First-principles data

| formula | space group | system | theory | remark | result | expt. |
|---|---|---|---|---|---|---|
| In4Ga3As7 | P1 | neutral In vacancy (site 3 of 4), 28-atom cell | hybrid DFT (HSE06) | - | calculated widest gap near the Fermi level 0.445 eV; calculated gap between filled and empty levels 0.000 eV | - |
| tungsten trioxide (WO₃) | P-42₁m | Mg dopant on a W site (Mg_W), 1 in 8 | DD-PBE0 | doubtful: the moment doesn't fit the electron count, so bands are partly filled on this k-mesh | calculated widest gap near the Fermi level 1.316 eV; calculated gap between filled and empty levels 0.000 eV; net spin moment of the cell 3 μB; largest spin moment on one atom 1.264 μB | undoped WO3 (monoclinic, P21/c): band gap 2.8 eV |
| C₄CdHgN₄Se₄ | P1 | S dopant on a Se site (S_Se), 1 in 8 | DFT (PBEsol) | doubtful: it relaxed to a cell whose proportions differ from the given one's by over 8% | calculated widest gap near the Fermi level 2.383 eV; calculated gap between filled and empty levels 2.383 eV | - |
| LaN₂OTa | Pmc2₁ | neutral N-site vacancy (V_N) (5-fold site), 40-atom cell | DFT (PBEsol) | - | calculated widest gap near the Fermi level 0.831 eV; calculated gap between filled and empty levels 0.000 eV | undoped LaN2OTa (phase not stated): optical gap 2.0 eV (powder, diffuse reflectance onset) |
| CuBC4N4 | P-43m | Zn substituting for N, 1 in 16 | hybrid DFT (HSE06) | - | calculated widest gap near the Fermi level 1.458 eV; calculated gap between filled and empty levels 1.458 eV; net spin moment of the cell 1 μB; largest spin moment on one atom 0.741 μB | - |
| Cu3NbS2Te2 | Cmm2 | - | r2SCAN+D3(BJ) | - | calculated widest gap near the Fermi level 1.189 eV; calculated gap between filled and empty levels 1.189 eV | - |
| InTeH | P1 | Cd substituting for In (site 2 of 2), 1 in 8 | HSE06+D3(BJ) | - | calculated widest gap near the Fermi level 1.447 eV; calculated gap between filled and empty levels 0.000 eV | - |
| antimony sulfoiodide (SbSI) | C2/m | neutral He interstitial defect (Heᵢ), 36-atom cell | HSE06+D3(BJ) | - | calculated widest gap near the Fermi level 1.956 eV; calculated gap between filled and empty levels 1.956 eV | undoped SbSI (phase not stated): band gap 2.0 eV (approximate value) |
| Al₂AsGa₂P₃ | P3m1 | - | RS-DDH | - | calculated widest gap near the Fermi level 2.144 eV; calculated gap between filled and empty levels 2.144 eV | - |
| BiCu₂K₄Sb | Amm2 | Se dopant on a Sb site (Se_Sb), 1 in 4 | hybrid DFT (HSE06) | doubtful: the k-mesh, or the interpolation on it, may be too coarse | calculated widest gap near the Fermi level 0.670 eV; net spin moment of the cell 1 μB; largest spin moment on one atom 0.053 μB | - |
| Ag2ZnSnTe4 | I-42m | Cu substituting for Zn, 1 in 4 | hybrid DFT (HSE06) | - | calculated widest gap near the Fermi level 0.318 eV; calculated gap between filled and empty levels 0.000 eV | - |
| ordered PbS₀.₆₂₅Se₀.₃₇₅ | Cm | - | DFT (r2SCAN) | - | calculated widest gap near the Fermi level 0.669 eV; calculated gap between filled and empty levels 0.669 eV | - |
| stannite copper zinc germanium sulfide | I-42m | Co dopant on a Ge site (Co_Ge), 1 in 4 | r2SCAN+rVV10 | doubtful: the moment doesn't fit the electron count, so bands are partly filled on this k-mesh | calculated widest gap near the Fermi level 0.639 eV; calculated gap between filled and empty levels 0.000 eV | undoped Cu2ZnGeS4 (stannite, I-42m): band gap 2.25 eV (300 K, direct) |
| AlAsIn₃Sb₃ | C2 | neutral Al on the As site (Al_As), 48-atom cell | hybrid DFT (HSE06) | - | calculated widest gap near the Fermi level 0.341 eV | - |
| β-magnesium molybdate | - | - | GW (G0W0 from r2SCAN) | - | calculated widest gap near the Fermi level 6.590 eV; calculated gap between filled and empty levels 6.590 eV | optical gap 4.97 eV (the energy at which the edge's Urbach tails converge, from 100 to 500 K, by optical absorption, on a single crystal) |
| CaAl2O4 | P21/m | Ni substituting for Ca, 1 in 4 | hybrid DFT (HSE06) | - | calculated widest gap near the Fermi level 4.343 eV; calculated gap between filled and empty levels 4.343 eV; net spin moment of the cell 2 μB; largest spin moment on one atom 1.728 μB | - |